Calculated properties

SnGeSe₂ [P2₁/m, #11]; HSE06@PBE; computed direct band gap: 1.246 eV
GaAlNP [P3m1, #156], under biaxial strain of -3% in the (10-10) plane, other dimensions fixed; PET-OMAD-S (machine-learned potential); E_strain: 25.00 meV/atom; ⟨σ_∥⟩ (tension positive): -9.286 GPa
Pd₄Ni₄Ge₃Si₅ [Pm, #6]; RPBE; average DOS within approximately ±0.4 eV of the Fermi level: 0.283 states/eV per atom
PbTi₂SnO₆ [P4/mmm, #123], 3 GPa; SevenNet-l3i5 (machine-learned potential) (remark: without LO-TO splitting); highest Γ-point phonon frequency: 701 1/cm
B2 CoFe; PBE; net magnetization: 2.28 μ_B/atom; vs experiment: saturation moment per atom = 2.35 μB (CsCl type (B2), atomically ordered)
VReS₄, isolated sheet, biaxial in-plane strain ε = -2%; BLYP (remark: doubtful); m_e*: 0.66 m0
hcp cobalt metal, -1% [0001] uniaxial strain; PBE; net magnetization: 1.59 μ_B/atom; vs experiment: unstrained Co (hcp, P63/mmc): saturation moment per atom = 1.7 μB
Tl2BrCl [P4/mmm]; PET-MAD-S 1.6 (machine-learned potential); volume: 30.3 Å^3/atom
TiCo₆Ge₃Si₃ [P3m1, #156], -2% isotropic strain within the (0001) plane; PBE; net magnetization: 0.05 μ_B/atom
zirconium chloride [P2/c, #13], -3.6% isotropic strain within the (001) plane; PBE+D3(BJ); lattice parameter a: 6.101 Å; unit-cell parameter b: 7.140 Å; cell parameter along the c axis: 6.249 Å; density: 2.927 g/cm^3; mean nearest-neighbour distance: 2.394 Å; shortest Zr–X distance (X in the first shell): 2.323 Å; vs experiment: ZrCl4 (P2/c): a = 6.361, b = 7.407, c = 6.256 Å (X-ray diffraction, on the paper's own axes); unstrained ZrCl4 (monoclinic, P2/c): density = 2.803 g/cm³ (288 K)
Cu2PtNi [Cmmm]; EAM (force field); bulk modulus K: 177 GPa
ScGe₂GaTe₅ [P3m1, #156], +2% isotropic strain within the (0001) plane; LDA; average DOS within approximately ±0.2 eV of the Fermi level: 0.401 states/eV per atom
BiFe₂AlO₆ [R3, #146]; HSE06; net magnetization: 0.00 μ_B/atom
SbBN₂ [P-6m2, #187]; optB86b-vdW; volume: 12.2 Å^3/atom
Pb₂MnS₃ [C2/m, #12], +1.6% isotropic strain within the (100) plane; PBEsol; lattice parameter a: 6.709 Å; unit-cell parameter b: 3.989 Å; cell parameter along the c axis: 10.09 Å; density: 6.957 g/cm^3; mean nearest-neighbour distance: 2.745 Å; shortest S–X distance (X in the first shell): 2.578 Å
cubic zinc monosulfide; PET-OMat-S (machine-learned potential); max. Γ phonon freq. (computed cell): 311.5 1/cm
MgCdPb₂O₄ [P4mm, #99]; HSE06; computed direct band gap: 2.663 eV
KTlCl2 [P-3m1]; SevenNet-l3i5 (machine-learned potential); bulk modulus K: 16 GPa
BaSr₃Si₄N₈ [Cm, #8], +1.5% isotropic strain within the (001) plane; HSE06@PBE; computed direct band gap: 4.018 eV
Sn3Si5Ge8 [Cm], Cm order with 54% unlike pairs; PET-OMat-S (machine-learned potential); configurational energy relative to the ordered Cm structure containing 50% unlike pairs: -3.513 meV/atom
PdNiGe [P3m1, #156], +0.8% isotropic strain within the (0001) plane; PBEsol (remark: doubtful: it relaxed to a cell whose proportions differ from the given one's by over 8%); volume: 13.3 Å^3/atom
rock-salt MgS [Fm-3m]; RPBE; directionally averaged hole effective mass (harmonic mean): 0.531 m0
Ta3VO10 [Pm], +2% biaxial strain in the (001) plane, other dimensions held; PBE (remark: doubtful); m_e*: 3.80 m0
Al₃Ga₃WO₁₂ [R3, #146], 6 GPa; PBEsol; lattice parameter a: 8.672 Å; cell parameter along the c axis: 8.116 Å; density: 6.276 g/cm^3; mean nearest-neighbour distance: 1.875 Å; shortest Al–X distance (X in the first shell): 1.835 Å; d_max from Al to its first coordination shell: 2.011 Å